Simulation summary

Within r²SCAN+U, Cs4NaPu3Br12 in #12 is found to have a formation energy per atom of -2.01 eV atom⁻¹.

Within r2SCAN meta-GGA, Ti8PdAg3 in P4/mmm is found to have a formation energy per atom of -0.14 eV atom⁻¹.

Within r2SCAN meta-GGA, CaLa2MgRu in P4/mmm is found to have a formation energy per atom of -0.15 eV atom⁻¹.

C14H8Cl2FeN5S2 in #2 was studied in r²SCAN+rVV10, where its formation energy per atom equals -0.05 eV atom⁻¹.

Within r2SCAN meta-GGA, Pd2Cu2Al3 in #166 is found to have a formation energy per atom of -0.57 eV atom⁻¹.

GdNi in #63 was studied in r2SCAN meta-GGA, where its formation energy per atom equals -0.32 eV atom⁻¹. In the lab, GdNi (Cmcm) shows a formation enthalpy of -60 kJ/mol, or -0.31 eV per atom (by direct synthesis calorimetry).

Within r2SCAN meta-GGA, CeIr3Si2 in #191 is found to have a formation energy per atom of -0.99 eV atom⁻¹.

Nb3WB4 in #6 was studied in r2SCAN meta-GGA, where its formation energy per atom equals -0.74 eV atom⁻¹.

Within r2SCAN meta-GGA, CsHgBe2F8 in #12 is found to have a formation energy per atom of -2.65 eV atom⁻¹.

Sr3Pt4Sn4 in I-43m was studied in r2SCAN meta-GGA, where its formation energy per atom equals -0.81 eV atom⁻¹.

Within r²SCAN+U, CrTa2O5N in #31 is found to have a formation energy per atom of -2.62 eV atom⁻¹.

Rh3ZnB in #194 was studied in r2SCAN meta-GGA, where its formation energy per atom equals -0.27 eV atom⁻¹.

Ba5IrSb2 in #62 was studied in r²SCAN+rVV10, where its formation energy per atom equals -0.94 eV atom⁻¹.

Within r2SCAN meta-GGA, SrEu(OH)2I2 in #8 is found to have a formation energy per atom of -2.01 eV atom⁻¹.

Within r2SCAN meta-GGA, LaPd5Al2 in #139 is found to have a formation energy per atom of -0.90 eV atom⁻¹.

Within r2SCAN meta-GGA, FeCo2Rh9 in #123 is found to have a formation energy per atom of -0.02 eV atom⁻¹.